Formula  Space group  System  experiment  Theory  Remark  E_vac − E_F [eV]
CaF2-type nickel disilicide  -  (1 1 0) face, 5.8 Å film  NiSi2 (Fm-3m): work function 5.03 eV  PBE  -  4.98
BiSbTe3  -  arsenic-for-tellurium substitution (next to 2 Bi and 1 Sb) in a sheet, 1 in 12  -  SCAN  -  5.25
Hf4CN  Cmmm, no. 65  (0 1 0) face, 7.6 Å film  -  PBE  -  3.42
WTaS4  Pm, no. 6  freestanding sheet, 1 layer  -  r²SCAN+D3(BJ)  -  5.97
Zn2PBr  R3m, no. 160  freestanding sheet, 2 layers  -  BLYP+D3  doubtful  3.81
Cs2NF  Imm2, no. 44  (1 0 0) face, 5.6 Å film  -  PBEsol  -  1.57
ZrTiSi2  Pmn21  (010) surface, 20.3 Å film  -  PBE  -  2.62
Mo3WSe2Te6  Pm, no. 6  freestanding sheet, 1 layer  -  PBE+D3(BJ)  doubtful  4.76
δ-titanium(II) hydride  Fm-3m, no. 225  (1 1 1) face, 12.8 Å film  -  LDA  -  4.63
InGaSbBi  R3m, no. 160  (11-20) face, 6.8 Å film  -  PBE+D3(BJ)  doubtful  4.36
CoSe (cobalt monoselenide)  P6_3/mmc, no. 194  (10-10) face, 9.2 Å film  -  PBEsol  -  4.97
CoNiSi2  Pmm2  (110) surface, 6.5 Å film  -  LDA  -  5.04
WTe2  Pmn21  sheet, 1 layer  WTe2 (Pmn21): work function 4.9 eV ((001) face, laser ARPES)  r²SCAN+rVV10  -  4.64
AlIn2P3  P-3m1, no. 164  (10-10) face, 6.5 Å film  -  PBEsol  -  4.25
NiTiSi2  Pmn2_1, no. 31  (1 0 0) face, 3.8 Å film  -  vdW-DF2  -  4.42
Al4TiLa  P6/mmm, no. 191  (11-20) face, 8.9 Å film  -  r2SCAN  -  3.99
CuCo  P-6m2, no. 187  (11-20) face, 7.5 Å film  -  PBEsol  -  3.95
hcp Au  P63/mmc  (10-10) surface, 5.0 Å film  Au (phase not stated): work function 5.1 eV (typical value, very clean surface)  PBE  -  5.53
NbWS2Se2  Cm  sheet, 2 layers  -  LDA  -  5.93
CuZrSiAs  P4/nmm, no. 129  (1 0 0) face, 3.6 Å film  -  PBE  -  4.69
AlVLi2O4  -  (100) surface slab, about 10 Å thick (on the ordered crystal's own axes), with Cr for the outermost V  -  PBEsol  -  3.24
TeS3  Im-3m  (111) surface, 6.4 Å film  -  PBE  -  5.46
GeSiCSn  R3m, no. 160  (11-20) face, 5.6 Å film  -  PBEsol  -  4.84
BiNiP  Pca2_1, no. 29  (1 0 0) face, 9.0 Å film  -  PBE  -  4.05
WNbTe4  Cm, no. 8  freestanding sheet, 3 layers  -  rVV10  -  5.10
NbTa2Ge4Si2  -  (001) surface slab, about 13 Å thick (on the ordered crystal's own axes), with V for the outermost Ge  -  PBEsol  -  5.08
Fe2SeTe  P4mm, no. 99  freestanding sheet, 1 layer  -  LDA  doubtful  4.42
NiNbSi  F-43m, no. 216  (1 1 0) face, 8.0 Å film  -  PBE  -  4.63
NbHf5N6  C2/m, no. 12  (1 0 0) face, 9.5 Å film  -  PBEsol  -  3.67
PdCo3  Pmmm, no. 47  (1 1 0) face, 4.1 Å film  -  PBEsol  -  5.09
ReW2  Fmmm, no. 69  (0 0 1) face, 19.9 Å film  -  PBEsol  -  5.04
PdNb2Se3S3  -  sheet  -  PBEsol  doubtful  5.32